r2SCAN + SOC gives holes in Ag2CdSiTe2Se2 (Fmm2) (remark: The undoped crystal's own electrons and holes change the coefficient by 10 μV/K or more up to 10¹⁸ per cm³ at 600 K and up to 10¹⁹ at 900 K, and the second set's often at heavier doping and lower temperature too. Those values, of which some even have their sign reversed, hang on the gap, and on giving electrons and holes the same relaxation time. r2SCAN usually makes a gap too narrow. HSE06 gives these bands a gap of 0.91 eV) a thermopower S with 1e+18 carriers/cm³ at room temperature of 509 μV/K, a thermopower S with 1e+19 carriers/cm³ at room temperature of 317 μV/K, a thermopower S with 1e+20 carriers/cm³ at room temperature of 160 μV/K and a thermopower S with 1e+21 carriers/cm³ at room temperature of 54 μV/K.
DFT-r2SCAN predicts that CeMnAsO (P4/nmm, no. 129) (at 300 K) has a Λ_median of heat-carrying phonons of 33 nm, a median speed of heat-carrying phonons of 2.3 km/s and a median lifetime of the phonons responsible for heat conduction of 15 ps.
DFT-r2SCAN predicts that Bi2CuScS5 (Cmc2_1, no. 36) (remark: without LO-TO splitting) has a maximum zone-center phonon frequency (no LO-TO splitting) of 331 cm-1.
r2SCAN + SOC gives Ca4Bi2Te (I-42d, no. 122) (remark: The undoped crystal's own electrons and holes change the coefficient by 10 μV/K or more up to 10¹⁸ per cm³ at 900 K, and the second set's often at heavier doping and lower temperature too. Those values hang on the gap, and on giving electrons and holes the same relaxation time. r2SCAN usually makes a gap too narrow. HSE06 gives these bands a gap of 1.19 eV) a Seebeck coefficient Sa of the undoped material at 600 K of 627 μV/K, a Seebeck coefficient Sa of the undoped material at 900 K of 436 μV/K, an intrinsic Seebeck coefficient along the c axis at 600 K of 461 μV/K and an intrinsic Seebeck coefficient along the c axis at 900 K of 342 μV/K.
HSE06 + SOC predicts that GaSiTe (R-3m, no. 166) has a carrier concentration n = p in the undoped material at 600 K of 9.9e+14 per cm³ and a carrier concentration n = p in the undoped material at 900 K of 6.7e+16 per cm³.
DFT-r2SCAN gives Zr3NbC4 (R-3m, no. 166) a first moment of the normalized zirconium partial phonon density of states of 218 cm-1, a first moment of the normalized niobium partial phonon density of states of 182 cm-1 and a first moment of the normalized carbon partial phonon density of states of 536 cm-1.
DFT-r2SCAN predicts that CsH3F4 (R-3c, no. 167) (remark: has imaginary modes) has a maximum imaginary frequency in the phonon spectrum (given as negative) of -24 cm-1 and a max. phonon frequency of 3212 cm-1.
r2SCAN+U and HSE06 gives BaFe4O7 (P6_3/m, no. 176) a frequency of the most intense IR-active phonon of 575 cm-1, an infrared intensity IIR of the strongest IR-active phonon of 2485 km/mol, an infrared intensity sum of 10376 km/mol and a highest polar LO phonon frequency of 811 cm-1.
r2SCAN+rVV10 and HSE06 gives EuAl2Se4 (Cccm, no. 66) a frequency of the most intense IR-active phonon of 325 cm-1, an infrared intensity IIR of the strongest IR-active phonon of 660 km/mol, an infrared intensity sum of 2027 km/mol and a highest polar LO phonon frequency of 413 cm-1.
DFT-r2SCAN predicts that NH4CsF2 (Pnma, no. 62) has a static dielectric constant κ of 7.6.
DFT-r2SCAN predicts that TaB2 (I41/amd) has a transition temperature Tc calculated with μ* set to 0.10 of 13 K and a transition temperature Tc calculated with μ* set to 0.16 of 7.0 K.
r2SCAN+U predicts that Co2(TeO3)F2 (Pnma) (at 300 K) has a κL along a in a single 100 nm grain of 2.6 W/(m·K), a grain-interior phonon thermal conductivity parallel to b at 100 nm grain size of 4.0 W/(m·K) and a c-axis lattice thermal conductivity of a single 100 nm grain of 2.5 W/(m·K).
DFT-r2SCAN gives hcp hafnium (at 300 K) a Λ_median of heat-carrying phonons of 34 nm, a median speed of heat-carrying phonons of 1.7 km/s and a median lifetime of the phonons responsible for heat conduction of 17 ps.
r2SCAN+U predicts that SrNi2F8 (C2, no. 5) has a barrier height for polarisation switching, upper bound of 218 meV/atom.
DFT-r2SCAN gives BaTe4O9 (C2/c) an optical dielectric constant of 4.07, a phonon contribution to the static permittivity of 13.9, a RI of 2.02, a n_max − n_min of 0.188, a sub-bandgap reflectance of 0.114 and an electronic polarizability αe of 29.0 Å³ per formula unit.
HSE06 + SOC gives Cu2InAlTe4 (I-4, no. 82) a Seebeck coefficient Sa of the undoped material at 900 K of -262 μV/K and an intrinsic Seebeck coefficient along the c axis at 900 K of -6 μV/K.
r2SCAN + SOC gives electrons in Li3NbO4 (Pmn21) (remark: The electrons are so heavy that they may hop rather than move in bands, which the calculation assumes) a thermopower S with 1e+18 carriers/cm³ at 600 K of -822 μV/K, a thermopower S with 1e+19 carriers/cm³ at 600 K of -624 μV/K, a thermopower S with 1e+20 carriers/cm³ at 600 K of -426 μV/K and a thermopower S with 1e+21 carriers/cm³ at 600 K of -230 μV/K.
In experiments on Cs2CuNbSe4 (Fddd), the volume is 33.39 Å³/atom (293 K, diffraction). r2SCAN+rVV10 gives Cs2CuNbSe4 (Fddd, no. 70) a volume per atom of 32.9 Å3/atom.
r2SCAN+rVV10 gives K2ThSeS2 (C2/m, no. 12) (at 600 K) a cubic-to-harmonic force ratio in percent at classical thermal displacements of 29, a 100 × τ_4ph⁻¹/τ_total⁻¹ for heat-carrying modes of 21 and a percentage contribution of tunneling to thermal conductivity of 23.
r2SCAN+U predicts that Ag3CrF6 (R-3c, no. 167) has an E_form of -1.92 eV/atom.
DFT-r2SCAN gives Fe2Co3Ge (P-3m1, no. 164) (at 600 K) a 50% quantile of the κL-weighted phonon frequency distribution of 157 cm-1 and a 90% quantile of the κL-weighted phonon frequency distribution of 235 cm-1.
DFT-r2SCAN gives Ge(PO4)F (Pnma, no. 62) an rms displacement u_rms of Ge along [100] at T = 298 K of 0.059 Å, an rms displacement of Ge along the b axis at 298 K of 0.057 Å, an rms thermal displacement of Ge atoms parallel to c at 298 K of 0.066 Å, an rms displacement u_rms of P along [100] at T = 298 K of 0.066 Å, an rms displacement of P along the b axis at 298 K of 0.054 Å and an rms thermal displacement of P atoms parallel to c at 298 K of 0.060 Å.
r2SCAN + SOC gives hole-type charge carriers in YPO4·2H2O (C2/c, no. 15) (remark: The holes are so heavy that they may hop rather than move in bands, which the calculation assumes) a thermopower S with 1e+18 carriers/cm³ at 600 K of 856 μV/K, a thermopower S with 1e+19 carriers/cm³ at 600 K of 658 μV/K, a thermopower S with 1e+20 carriers/cm³ at 600 K of 460 μV/K and a thermopower S with 1e+21 carriers/cm³ at 600 K of 262 μV/K.
DFT-r2SCAN gives Ta2Co (I4/mcm, no. 140) a plasma energy ħω_p along a of 3.7 eV and a ħω_p,c of 3.6 eV.